Simulation summary

Compound & Space group & Case & experimental value & Theory & Remark & Result \\
\hline
orthorhombic AgIO$_3$ & Pca2$_1$ & - & formation enthalpy = -171.1 kJ/mol (298 K) & r²SCAN+D4 & - & ΔE$_f$ -0.4 eV per atom \\
monoclinic BaGa$_2$Si$_2$O$_8$ & C2/c & - & BaGa2Si2O8 (phase not stated): static permittivity = 7.6 (ceramic, at microwave frequency) & r²SCAN & - & static dielectric constant 8 \\
tetragonal BaC$_2$ & - & - & - & r²SCANh & - & average volume per atom 23 Å³ per atom \\
beta-NaBH$_4$ & P4$_2$/nmc & - & bulk modulus = 22.2 GPa (tetragonal) & LAK & - & compression modulus 25 GPa \\
spinel ZnFe2O4 & Fd-3m & - & highest zone-centre phonon = 647 cm⁻¹ (spinel, 300 K, Raman spectroscopy) & vdW-DF2 & without LO-TO splitting & top zone-centre optical mode 570 1/cm \\
CuMnO2 & C2/m & - & volume = 11.38 Å³/atom (diffraction) & r²SCAN+U & - & average volume per atom 12 Å³ per atom \\
cubic SiP$_2$O$_7$ & Pa$\bar{3}$ & - & highest zone-centre phonon = 1234 cm⁻¹ (cubic, polycrystal, Ag mode, Raman spectroscopy) & B3LYP & without LO-TO splitting & top zone-centre optical mode 1354 1/cm \\
orthorhombic GeS & - & r2SCAN+rVV10 optimized structure & band gap = 1.56 eV (orthorhombic layered alpha-GeS, 300 K, optical absorption) & DD-RSH-CAM with spin-orbit coupling & - & calculated energy gap 1.6 eV \\
Heusler Co$_2$VGa & - & - & - & r²SCAN0 & - & local spin moment on Co 1.86 Bohr magnetons; local spin moment on V 1.25 Bohr magnetons \\
D022 VNi3 & I4/mmm & - & volume = 11.14 Å³/atom (diffraction) & DFT-LDA & - & average volume per atom 10 Å³ per atom \\
columbite CoNb$_2$O$_6$ & - & - & - & revPBE+D3 & D3 may have made this false & optical permittivity ε$_{opt}$ 7.49 \\
rhombohedral Zn$_2$In$_2$S$_5$ & R3m & - & volume = 22.00 Å³/atom (diffraction) & optB86b-vdW & - & average volume per atom 22 Å³ per atom \\
γ′-Ni$_3$Al & Pm$\bar{3}$m & - & bulk modulus = 165 GPa (powder, energy-dispersive XRD in diamond anvil cell) & r²SCAN+D4 & - & compression modulus 209 GPa \\
defect chalcopyrite ZnGa$_2$Se$_4$ & I$\bar{4}$ & - & band gap = 2.2 eV (defect chalcopyrite, 298 K, approximate) & HSE06+D3 & - & calculated lowest direct bandgap 2.65 eV \\
orthorhombic VOCl & Pmmn & - & formation enthalpy = -607 kJ/mol (298.15 K) & HSE & - & ΔE$_f$ -2.3 eV per atom \\
NiAs-type MnAs & - & - & formation enthalpy = -13.7 kcal/mol (298 K) & LAK & - & ΔE$_f$ -0.3 eV per atom \\